Compound, Symmetry, Case, Functional, Remark, Result, experimental value
rock-salt ZrO, #225, -, DFT (PBE), doubtful, mean Fermi velocity ⟨v_F⟩ 6.832 10⁵ m/s, -
cubic InF3, #221, using the ScF3 cell parameters, CHGNet 0.3.0+D3(BJ) (machine-learned potential), -, lowest Γ-point phonon frequency excluding acoustic modes (imaginary reported as negative) -117.2 cm^-1, -
monoclinic Li2CuO2, #15, -, DFT (LDA), -, average volume per atom 9.6 Å^3/atom, Li2CuO2 (Immm): volume 9.80 Å³/atom (diffraction)
GaAl3As4, P2/m, +1% biaxial strain in the (100) plane, SevenNet-l3i5 (machine-learned potential), -, E(ε) − E(0) 0.828 meV/atom; ⟨σ_∥⟩ (tension positive) 0.708 GPa, -
Ge3Si3N8, C2, -0.8% biaxial strain in the (001) plane, DFT (PBEsol), -, average volume per atom 10.3 Å^3/atom, -
trigonal Hg2SSe, #156, under biaxial strain of -3.6% in the (0001) plane, PET-MAD-S 1.6 (machine-learned potential), without LO-TO splitting, highest-frequency Γ mode without LO–TO splitting 263 cm^-1, -
rhombohedral LaSbAl2O6, #146, -, DFT (PBE), -, average volume per atom 11.2 Å^3/atom, -
rhombohedral Sc2O3, #167, pressurized to 6 GPa, DFT (PBE), -, calculated band gap 4.32 eV, Sc2O3 (Ia-3) at ambient pressure: band gap 5.7 eV